{"formula": "thiospinel CuTi2S4", "xc": "AM05", "mean atomic volume [Å3/atom]": 17.4, "measured": "volume = 17.89 Å³/atom (293 K, diffraction)"}